Simulation summary

NiAs-type AuSn, +1% biaxial strain in the (10-10) plane
functional: PBEsol
computed electronic band gap: 0.00 eV
experiment: unstrained AuSn (B8_1, P63/mmc): band gap 0 eV (a metal, no gap)

Zn3Ge2 in P4/mbm, #127
functional: PBE
mean atomic volume: 18.2 A^3/atom

SrCaRu2O6 in P4/mmm, #123, at 4 GPa
functional: revPBE
computed electronic band gap: 0.00 eV

Cs2Sn2PtS4 in Fmmm, #69
functional: r2SCAN
mean atomic volume: 33.3 A^3/atom

Mn3Fe3Sn2 in P-6m2, #187, +3% biaxial strain in the (0001) plane, other dimensions held
functional: AM05
remark: doubtful: the cell may not be fully relaxed
net spin moment: 1.86 Bohr magnetons per atom

YAlO3 in R-3c, #167, +1% uniaxial strain along [0001]
functional: PBEsol
remark: without LO-TO splitting
highest optical phonon frequency at Γ: 757 cm^-1

gamma′-TiCo3, -1% biaxial strain in the (110) plane
functional: PBEsol
mean atomic volume: 10.9 A^3/atom
experiment: unstrained TiCo3 (Pm-3m): volume 11.38 Å³/atom (diffraction)

SnGe3O8 in Cmmm
functional: PBE
computed electronic band gap: 0.84 eV

galena (PbS)
functional: RPBE
compression modulus: 47 GPa
experiment: bulk modulus 62 GPa (298 K, adiabatic)

SrCuGaP2 in I-4m2, #119
functional: PET-OMat-S (machine-learned potential)
remark: without LO-TO splitting
highest optical phonon frequency at Γ: 292 cm^-1

Rh2Pt in R32, #155
functional: PBEsol
enthalpy of formation: 0.06 eV/atom

Y2GaSn2As in Amm2, #38
functional: PBE
mean atomic volume: 24.2 A^3/atom

polar orthorhombic ZrO2
functional: PBEsol
polycrystalline shear modulus in the Voigt-Reuss-Hill approximation: 104.4 GPa
VRH Young's modulus: 268.6 GPa
Poisson's ratio (Voigt–Reuss–Hill average): 0.286
longitudinal wave velocity of the polycrystalline aggregate: 7.569 km s⁻¹
transverse acoustic velocity v_T in polycrystalline form: 4.144 km s⁻¹
experiment: ZrO2 (baddeleyite, P21/c): shear modulus 97 GPa; ZrO2 (phase not stated): Young's modulus 205 GPa (298 K), Poisson's ratio 0.31 (298 K), longitudinal speed of sound 7020 m/s, or 7.02 km/s (ceramic, sample density 5.70 g/cm3), transverse speed of sound 3660 m/s, or 3.66 km/s (ceramic, sample density 5.70 g/cm3)

MgCoO2 in Pmc2_1, #26, -1.5% biaxial strain in the (001) plane
functional: PBEsol
max. atomic spin moment m_s: 2.264 μB
energy relative to the unstrained structure: 3.056 meV atom⁻¹
avg. in-plane stress (+ = tension): -2.698 GPa

ordered W0.25Mo0.75S2, sheet, +1.5% uniaxial strain along a shortest lattice vector
functional: GFN1-xTB (tight binding)
CBM effective mass: 0.51 m0

Ga2AlSb3 in P3m1, #156, +2% biaxial strain in the (10-10) plane
functional: HSEsol
computed minimum vertical band gap: 0.668 eV